| compound | space group | system | theory | remark | net moment [μB per atom] | experiment |
|---|---|---|---|---|---|---|
| FePt₂Ni | #123 | - | PBE | - | 1.2 | - |
| Mn₂Pt₃Ni₃ | #99 | +1% uniaxial strain along [100] | PBEsol | - | 1.1 | - |
| WFePtNi | #99 | - | LAK | - | 1.0 | - |
| H4CuO2Cl2 | C2/m | - | PBE+U | not the ground state | 0.1 | - |
| nickel orthogermanate (Ni₂GeO₄) | #227 | +1.5% biaxial strain in the (001) plane | PBEsol+U | - | 0.6 | - |
| Fe2Co3Ni3 | P-4m2 | +1% biaxial strain in the (001) plane, other dimensions held | LDA | - | 1.4 | - |
| AuInCr4S8 | F-43m | spins ferromagnetic | PBE+rVV10L | - | 0.9 | - |
| FeAl₂O₄F | #1 | - | PBE+U | - | 0.2 | - |
| K₃CrO₃ | #217 | - | r2SCAN | - | 0.0 | - |
| Fe₅B₂Si | #140 | +1.5% uniaxial strain along [001], other dimensions held | RPBE | - | 1.1 | Fe5B2Si (I4/mcm): net moment = 1.13 μB/atom (at 5 K, from the magnetisation in 5 T, on a polycrystal) |
| RuCoZnSi | #216 | at 6 GPa | PBE | - | 0.4 | - |
| Gd₃YFe₄O₁₂ | #6 | - | PBE+U | - | 0.3 | - |
| Ca₂TiVO₆ | #123 | on the lattice of Sr2TiVO6 | PBEsol | - | 0.1 | - |
| VPt₂Se₄Te₂ | #164 | at 6 GPa | vdW-DF-cx | - | 0.2 | - |
| Fe6GaSn | P-6m2 | spins alternating (0001) planes | PBEsol | - | 0.0 | - |
| IrMn | P4/mmm | -1.5% uniaxial strain along [110] | LDA | doubtful | 0.3 | - |